Task: estimate the LDA result for magnesium metasilicate ilmenite.
Answer: V/N 8.6 Å³ per atom
Experimentally, it has a volume of 8.75 Å³/atom (diffraction).

Task: estimate the PET-MAD-S 1.6 (machine-learned potential) result for TaRu₂N₃ (P3̄m1, No. 164) (pressurized to 9 GPa).
Answer: V/N 9.6 Å³ per atom

Q: What does MACE-MPA-0 (machine-learned potential) give for ScCdInO₄ (Imma, No. 74)?
A: The V/N is 13.9 Å³ per atom.

Q: What does r²SCAN+D3(BJ) give for ScCu2InO4 (P-3m1)?
A: The V/N is 13.0 Å³ per atom.

Task: estimate the rVV10 result for VS2 (P-3m1) (+3.6% biaxial strain in the (0001) plane).
Answer: V/N 18.3 Å³ per atom

Task: estimate the revPBE result for SnGeO4 (I41/a).
Answer: V/N 11.2 Å³ per atom

Q: What does PBEsol give for GaInY2N4 (P2/m)?
A: The V/N is 12.6 Å³ per atom.

Q: What does PBEsol give for LaTaO₂Se₂ (R3̄m, No. 166)?
A: The V/N is 18.3 Å³ per atom.

Q: What does PET-OMAD-S (machine-learned potential) give for LaYO3 (P-3m1) (-1.6% biaxial strain in the (0001) plane) (remark: doubtful: it relaxed to a cell whose proportions differ from the given one's by over 8%)?
A: The V/N is 15.5 Å³ per atom.

Task: estimate the non-SCC DFTB (tight binding) result for α-cristobalite SiO2 (P41212) (+2% uniaxial strain along [110]).
Answer: V/N 13.8 Å³ per atom
Experimentally, unstrained SiO2 (P41212) has a volume of 14.40 Å³/atom (338 K, diffraction).

Task: estimate the PBE+D4 result for In₆GaP₂As₅ (R3m, No. 160).
Answer: V/N 27.1 Å³ per atom

Task: estimate the AM05 result for GaN (gallium nitride).
Answer: V/N 11.5 Å³ per atom
Measurements on it find a volume of 11.52 Å³/atom (diffraction).

Q: What does r²SCAN give for ordered Ge₀.₇₅Si₀.₂₅ (P6₃mc, No. 186)?
A: The V/N is 22.1 Å³ per atom.

Q: What does PBEsol give for AgPbLaTeO6 (F-43m)?
A: The V/N is 14.1 Å³ per atom.

Q: What does GFN1-xTB (tight binding) give for wurtzite gallium arsenide (P6₃mc, No. 186) (pressurized to 1 GPa)?
A: The V/N is 23.6 Å³ per atom.
Experiment gives GaAs (F-43m) at ambient pressure a volume of 22.59 Å³/atom (diffraction).

Q: What does PBE give for CoPt (Pm3̄m, No. 221)?
A: The V/N is 13.8 Å³ per atom.
Measurements on CoPt (P4/mmm) find a volume of 13.34 Å³/atom (diffraction).

Q: What does LDA give for Zn3P2 (Pn-3m)?
A: The V/N is 17.1 Å³ per atom.
Experiment gives Zn3P2 (P42/nmc) a volume of 18.59 Å³/atom (diffraction).

Q: What does GFN1-xTB (tight binding) give for Si₃C₂ (Cm, No. 8)?
A: The V/N is 13.1 Å³ per atom.

Task: estimate the PET-OMat-S (machine-learned potential) result for Ag₃In₄Sn (Pm, No. 6).
Answer: V/N 23.8 Å³ per atom

Q: What does PBE+D3 give for 3C-silicon carbide (F4̄3m, No. 216)?
A: The V/N is 10.4 Å³ per atom.
In experiments on SiC (F-43m), the volume is 10.35 Å³/atom (diffraction).

Q: What does PBEsol give for MnRu₂CoGe₂ (P3m1, No. 156)?
A: The V/N is 12.8 Å³ per atom.

Q: What does PET-OMat-S (machine-learned potential) give for Nb₃Ru₂Al₃ (Pmm2, No. 25)?
A: The V/N is 15.9 Å³ per atom.

Task: estimate the r²SCAN result for ordered Ba₀.₅Ca₀.₅TiO₃ (Pmm2, No. 25).
Answer: V/N 12.3 Å³ per atom

Q: What does PBEsol give for Co₃NiCu (R3m, No. 160) (uniaxial strain ∥ [0001]: -1.6%)?
A: The V/N is 10.5 Å³ per atom.

Q: What does PBE give for ordered InGa₀.₅Al₀.₅Se₃ (R3, No. 146)?
A: The V/N is 24.1 Å³ per atom.

Q: What does SevenNet-l3i5 (machine-learned potential) give for NbAs₂ (niobium diarsenide) (I4/mmm, No. 139) (remark: doubtful: it relaxed to a cell whose proportions differ from the given one's by over 8%)?
A: The V/N is 18.2 Å³ per atom.
Measurements on NbAs2 (C2/m) find a volume of 18.01 Å³/atom (295 K, diffraction).

Q: What does PBE give for ordered Hf₀.₅Zr₀.₅N (C2/m, No. 12) (uniaxial strain ∥ [100]: +3%)?
A: The V/N is 12.1 Å³ per atom.

Task: estimate the PBE result for Ba2TiSnO6 (P4/mmm) (at 3 GPa).
Answer: V/N 13.5 Å³ per atom

Q: What does PBEsol give for CaSrZr2O6 (P4/mmm) (at 20 GPa)?
A: The V/N is 12.7 Å³ per atom.

Q: What does PBEsol give for ordered CoGe₀.₂₅Si₀.₇₅ (R3, No. 146) ((0001)-plane biaxial strain: +1%)?
A: The V/N is 11.0 Å³ per atom.

Q: What does MACE-MPA-0+D3(BJ) (machine-learned potential) give for B₂AsSb (P4̄m2, No. 115) ((001)-plane biaxial strain: -1%)?
A: The V/N is 15.5 Å³ per atom.

Task: estimate the GFN1-xTB (tight binding) result for zincblende Sn₀.₅Ge₀.₅.
Answer: V/N 28.3 Å³ per atom